First-principles data

formula  symmetry  case  theory  remark  result  expt.
wurtzite cadmium monosulfide  -  -  r²SCAN  -  m_h* (harmonic average over directions) 0.403 m₀  hole mass = 0.8 m_e (300 K)
CSi5  I-4m2  -  GFN1-xTB (tight binding)  -  cell volume per atom 17.9 Å3/atom  -
hexagonal palladium monotelluride (PdTe)  P6₃/mmc  at the lattice parameters of ScTe  RPBE  doubtful  mean Fermi velocity ⟨v_F⟩ 4.151 10⁵ m/s  -
trigonal Zr₃CN₂  P3̄m1  -  PBEsol+SOC  -  theoretical energy gap 0.00 eV  -
hexagonal BaAu₂  P6/mmm  -  PW91  -  mean density of states in a window of roughly ±0.2 eV centred on E_F 0.321 states/eV per atom; mean Fermi velocity ⟨v_F⟩ 6.427 10⁵ m/s; directionally averaged bare plasma frequency 4.237 eV; in-plane Drude plasma frequency 4.658 eV; ω_p ∥ c 3.237 eV; direction-averaged ρλ 23.65 10⁻¹⁶ Ω m²  -
tetragonal Ga₂AlSb₃  I4̄m2  -  PBEsol  -  cell volume per atom 28.8 Å3/atom  -
copper (Cu)  -  under biaxial strain of -2.25% in the (001) plane  PBEsol  doubtful  ΔE vs. the undeformed cell 7.562 meV/atom  -
trigonal BeZn₂S₃  P3m1  under biaxial strain of +1% in the (101̄0) plane  PET-OMat-S+D3(BJ) (machine-learned potential)  -  ΔE vs. the undeformed cell 1.662 meV/atom; average in-plane stress (σ_xx + σ_yy)/2 (tensile > 0) 1.513 GPa  -
rock-salt strontium monosulfide  Fm3̄m  under biaxial strain of +3% in the (111) plane  PBEsol  -  isotropically averaged refractive index n(λ → ∞) 2.188; double refraction (n_e − n_o) -0.018  unstrained SrS (Fm-3m): refractive index = 2.107 (at 589 nm, tabulated sodium D-line value)
La2O2Te  I4/mmm  +4.5% biaxial strain in the (001) plane, other dimensions held  HSE06@PBE  -  theoretical E_g (direct) 3.237 eV  -
cubic NaLiO  F4̄3m  -  HSE06@PBE  -  theoretical energy gap 4.63 eV  -
cubic HfRu₃  Pm3̄m  -  PET-OMAD-S (machine-learned potential)  -  cell volume per atom 14.8 Å3/atom  -
rhombohedral ScGaAl₂N₄  R3m  -  PET-OMat-S (machine-learned potential)  -  elastic constant C44 114.1 GPa; ν_VRH 0.243; polycrystalline longitudinal sound velocity 9.116 km/s; shear sound speed (polycrystalline) 5.314 km/s; Debye temperature from elastic wave velocities 827.4 K  -
hexagonal Ti₂AlN  P6₃/mmc  under 5 GPa  PBE  -  cell volume per atom 12.9 Å3/atom  -
trigonal BAlN₂  P3m1  -  PBEsol  -  m_h* (harmonic average over directions) 0.834 m₀  -
trigonal AgSn₃  P3̄m1  -  PBEsol  -  ρλ perpendicular to the c-axis 7.684 10⁻¹⁶ Ω m²; ρ_0 × λ (∥ c) 12.70 10⁻¹⁶ Ω m²  -